First-principles data

compound, space group, measured, functional, mean atomic volume [Å3/atom]
tetragonal O3W, P4/ncc, volume 13.74 Å³/atom (diffraction), PET-MAD-S 1.6 (machine-learned potential), 14
HfSe, P-6m2, -, PBEsol, 19
SSe2Zn3, P3m1, -, PBE, 22
GaAlO3, R-3, -, PET-OMAD-S+D3(BJ) (machine-learned potential), 9
Mg2Cd2Te3Se, C2, -, PET-OMat-S (machine-learned potential), 34
AuCu2Sn3, C2/m, -, SevenNet-l3i5 (machine-learned potential), 21
Al2GaO6Sc, P1, -, PBEsol, 11
BPt2, P63/mmc, -, MACE-MPA-0 (machine-learned potential), 13
ordered NiAl1.5In1.5, P2/m, -, PBE, 18
GaO6Sc3, R3, -, PBE, 11
Al2InN3, P3m1, -, PET-MAD-S 1.6 (machine-learned potential), 12
ordered Sc0.5In0.5N, P4/mmm, -, PW91, 12